Simulation summary

Compound & Space group & Case & observed & Functional & Remark & Result \\
\hline
tetragonal TiSi (titanium monosilicide) & P4/mmm & with the lattice vectors of TiAl & - & SG4 & doubtful & average DOS within approximately ±0.2 eV of the Fermi level 0.627 states/eV per atom \\
tetragonal Pd$_2$AuAl & P4/mmm & - & - & DFT-r2SCAN & - & bulk elastic modulus 167 GPa \\
chalcopyrite cadmium germanium arsenide & I-42d & under biaxial strain of -1.5% in the (110) plane & - & DFT-PBEsol & - & average volume per atom 24.5 Å^3/atom \\
monoclinic Al$_2$TaC$_2$ & C2/c & - & - & r²SCAN+D3(BJ)-ATM & - & average DOS within approximately ±0.2 eV of the Fermi level 0.229 states/eV per atom \\
trigonal Ga$_4$Al$_2$As$_3$Bi$_3$ & P3m1 & with the lattice vectors of Ga$_4$Al$_2$As$_3$Sb$_3$ & - & DFT-PBEsol & - & bulk elastic modulus 65 GPa \\
rhombohedral Sc$_2$In$_2$GaN$_5$ & R-3m & - & - & DFT-HSE06 & - & calculated minimum vertical band gap 2.911 eV; Voigt–Reuss–Hill shear modulus 107.1 GPa; Young's modulus E in the Hill approximation 274.7 GPa; elastic stiffness coefficient c$_{11}$ 398.7 GPa; elastic stiffness coefficient c$_{12}$ 141.2 GPa; elastic stiffness coefficient c$_{13}$ 101.0 GPa \\
monoclinic GaAl$_7$P$_2$As$_6$ & Pm & under biaxial strain of -2% in the (100) plane & - & DFT (LDA) & - & electron effective mass m* 0.32 m_0 \\
montroydite (HgO) & Pnma & -1.5% uniaxial strain along [100] & unstrained HgO (Pnma): volume 16.07 Å³/atom (diffraction) & PBEsol+D3(BJ) & doubtful: it relaxed to a cell whose proportions differ from the given one's by over 8% & average volume per atom 14.3 Å^3/atom \\
orthorhombic TaCoNi & Cmcm & - & - & HISS & - & average volume per atom 12.5 Å^3/atom \\
hexagonal RuCo$_5$ & P-62m & - & - & DFT-r2SCAN & - & average DOS within approximately ±0.2 eV of the Fermi level 0.920 states/eV per atom; spin polarization near the Fermi level -49.54 %; Voigt–Reuss–Hill shear modulus 70.56 GPa; Young's modulus E in the Hill approximation 190.9 GPa; elastic stiffness coefficient c$_{11}$ 326.2 GPa; elastic stiffness coefficient c$_{12}$ 234.2 GPa \\
tetragonal CuTa$_4$W$_5$ & P4/mmm & - & - & EAM (force field) & - & lowest zone-center optical phonon frequency (negative if imaginary) 49.93 1/cm \\
tetragonal W$_4$Mo$_3$ & I4/mmm & -1% [110] uniaxial strain & - & DFT-PBEsol & - & average volume per atom 15.5 Å^3/atom \\
ScMo2AlIn3 & Cm & - & - & r²SCAN+D3(BJ) & doubtful: it includes the strain energy of another functional's geometry & total-energy difference E − E(ordered Fmm2) 2.356 meV atom⁻¹ \\
Mg2Hg3ZnS6 & P3m1 & - & - & DFT-HSE06 & - & average volume per atom 23.9 Å^3/atom \\
trigonal WNb$_2$S$_2$Te$_4$ & P3m1 & - & - & DFT (LDA) & - & average DOS within approximately ±0.2 eV of the Fermi level 0.956 states/eV per atom \\
orthorhombic PtCo$_3$B$_2$ & Fmm2 & - & - & DFT-PBEsol & - & average volume per atom 9.3 Å^3/atom \\
trigonal In$_2$TeSe & P3m1 & - & - & sX-LDA & - & average volume per atom 31.6 Å^3/atom \\
orthorhombic Na$_2$HgBr$_4$ & Cmmm & - & - & r²SCAN+D3(BJ) & doubtful: it includes the strain energy of another functional's geometry & ΔE$_f$ -1.45 eV per atom \\
NbPO5 & P4/nmm & - & - & DFT-r2SCAN & - & ΔE$_f$ -2.76 eV per atom \\
triclinic ZnCdMnNbO$_6$ & P1 & ferromagnetic order & - & r²SCAN+rVV10 & - & max. atomic spin moment m$_s$ 3.385 μ_B \\
Ni3AuZn & C2/c & - & - & DFT-PBEsol & - & average volume per atom 12.2 Å^3/atom \\
monoclinic BaTiS$_4$ & C2/c & under biaxial strain of -2% in the (100) plane & - & WC & - & calculated minimum vertical band gap 1.494 eV \\
Sc2TiNbGe2 & P-4m2 & +3% biaxial strain in the (001) plane, other dimensions held & - & PET-OMAD-S (machine-learned potential) & - & E(ε) − E(0) 21.86 meV atom⁻¹; mean in-plane stress σ$_∥$ (positive = tensile) 6.002 GPa \\
cubic Ba$_2$UNiO$_6$ & Fm-3m & - & - & DFT-PBEsol & - & Poisson's ratio (Hill) 0.310; longitudinal wave speed c$_L$ in a polycrystal 5.086 km s⁻¹; v$_t$ (polycrystal) 2.667 km s⁻¹; θ$_D$ from the mean sound velocity 368.2 K \\